Computed values

Within r2SCAN+rVV10, MoHfSe2Te2 (P3m1) is found to have a density of states within about 0.2 eV of the Fermi level of 0.300 states/eV per atom.

BaTi2HfO6 (P4/mmm) was studied in PBE, where its density of states within about 0.2 eV of the Fermi level equals 0.490 states/eV per atom, its spin polarisation near the Fermi level equals 3.94 % and its largest spin moment on one atom equals 0.073 μB.

Within PBE+D3(BJ), ZnCuAs (F-43m) ((001)-plane biaxial strain: -1%) is found to have a density of states within about 0.2 eV of the Fermi level of 0.112 states/eV per atom.

Within r²SCAN, FeSbCl (Pmn21) (constrained to the FeBiCl lattice) is found to have a density of states within about 0.2 eV of the Fermi level of 0.500 states/eV per atom, a spin polarisation near the Fermi level of 14.50 % and a largest spin moment on one atom of 3.038 μB.

Within LDA, Sn2Ag3Ni3 (P-4m2) (-3% biaxial strain in (110), no Poisson relaxation) is found to have a density of states within about 0.2 eV of the Fermi level of 0.444 states/eV per atom, an energy relative to the unstrained cell of 29.34 meV/atom and a mean in-plane stress, positive in tension of -11.48 GPa.

A sheet of ZrSeTe (on the lattice of TiSeTe) was studied in PBE+SOC, where its density of states within about 0.2 eV of the Fermi level equals 0.397 states/eV per atom.

Within PBEsol, a freestanding sheet of AsVSe4 (remark: doubtful) is found to have a density of states within about 0.2 eV of the Fermi level of 0.343 states/eV per atom.

Within rev-vdW-DF2, CuCaP (P63/mmc) (under uniaxial strain of -3% in the [0001] direction) is found to have a density of states within about 0.2 eV of the Fermi level of 0.122 states/eV per atom.

NbSnSr2O6 (P4/mmm) was studied in PBE, where its density of states within about 0.2 eV of the Fermi level equals 0.396 states/eV per atom.

Within PBEsol, Ca2CoAg (P4/mmm) (+2% biaxial strain in the (001) plane, other dimensions held) is found to have a density of states within about 0.2 eV of the Fermi level of 1.067 states/eV per atom, a mean Fermi velocity of 2.542 10⁵ m/s, a spin polarisation near the Fermi level of -65.84 %, a largest spin moment on one atom of 1.064 μB, an energy relative to the unstrained cell of 4.485 meV/atom and a mean in-plane stress, positive in tension of 1.738 GPa.

Within PBE, Y2MgGe2 (P4/mbm) is found to have a density of states within about 0.2 eV of the Fermi level of 0.285 states/eV per atom.

Within PBEsol, AgHf2 (I4/mmm) is found to have a density of states within about 0.2 eV of the Fermi level of 0.414 states/eV per atom and a mean Fermi velocity of 4.620 10⁵ m/s.

TiSrB4C4 (P4/m) was studied in PBEsol, where its density of states within about 0.2 eV of the Fermi level equals 0.133 states/eV per atom.

A15 V3Ga (Pm-3n) was studied in PBEsol, where its density of states within about 0.2 eV of the Fermi level equals 1.770 states/eV per atom, its spin polarisation near the Fermi level equals -2.31 % and its largest spin moment on one atom equals 0.144 μB.

Ru3ZrC (Pm-3m) was studied in PBE, where its density of states within about 0.2 eV of the Fermi level equals 0.310 states/eV per atom, its shear modulus (Hill average) equals 160.2 GPa, its Young's modulus (Hill average) equals 399.0 GPa, its elastic constant C11 equals 514.5 GPa, its elastic constant C12 equals 134.7 GPa and its elastic constant C44 equals 142.9 GPa.

Co2PtSi3 (P4/mmm) was studied in LDA, where its density of states within about 0.2 eV of the Fermi level equals 0.868 states/eV per atom, its spin polarisation near the Fermi level equals -11.92 % and its largest spin moment on one atom equals 0.095 μB.

Nb2Se3 (P21/m) (-1.5% biaxial strain in the (001) plane, other dimensions held) was studied in GFN1-xTB (tight binding), where its density of states within about 0.2 eV of the Fermi level equals 0.870 states/eV per atom, its energy relative to the unstrained cell equals 2.642 meV/atom and its mean in-plane stress, positive in tension equals -2.140 GPa.

Within WC, AgCuAl (Imm2) (on the lattice of NiCuAl) is found to have a density of states within about 0.2 eV of the Fermi level of 0.206 states/eV per atom and a mean Fermi velocity of 11.82 10⁵ m/s.

Within PBEsol, Ba2FeNbO6 (P4/mmm) (+1.2% uniaxial strain along [001]) (remark: not the ground state) is found to have a density of states within about 0.2 eV of the Fermi level of 0.252 states/eV per atom, a spin polarisation near the Fermi level of -45.17 %, a largest spin moment on one atom of 3.091 μB, an energy relative to the unstrained cell of 0.738 meV/atom and a uniaxial stress, positive in tension of 1.492 GPa.

Mo2W (Fmmm) (+1.5% biaxial strain in (001), no Poisson relaxation) was studied in PBE, where its density of states within about 0.2 eV of the Fermi level equals 0.563 states/eV per atom, its mean Fermi velocity equals 7.255 10⁵ m/s, its energy relative to the unstrained cell equals 12.81 meV/atom and its mean in-plane stress, positive in tension equals 8.724 GPa.

Within PBEsol, ordered InSe0.75S0.25 (Pm-3m) (under uniaxial strain of +3% in the [111] direction) is found to have a density of states within about 0.2 eV of the Fermi level of 0.497 states/eV per atom and a uniaxial stress, positive in tension of 1.062 GPa.

GaMn (Pm-3m) was studied in PBE, where its density of states within about 0.2 eV of the Fermi level equals 0.880 states/eV per atom, its mean Fermi velocity equals 2.899 10⁵ m/s, its spin polarisation near the Fermi level equals -63.16 %, its largest spin moment on one atom equals 1.918 μB, its Drude plasma energy (mean over directions) equals 4.393 eV and its resistivity times mean free path, ρλ (mean over directions) equals 9.637 10⁻¹⁶ Ω m².

Within PBEsol, L10 FePd (P4/mmm) is found to have a density of states within about 0.2 eV of the Fermi level of 0.636 states/eV per atom, a mean Fermi velocity of 4.853 10⁵ m/s, a spin polarisation near the Fermi level of -55.98 % and a largest spin moment on one atom of 2.867 μB. When FePd (P4/mmm) is measured, the ordered moment is 3.01 μB (for Fe, extrapolated from room temperature to 0 K, by neutron diffraction).

Within LDA+SOC, Si4Ge3C (P-43m) ((111)-plane biaxial strain: +2%) (remark: doubtful) is found to have a density of states within about 0.2 eV of the Fermi level of 0.070 states/eV per atom.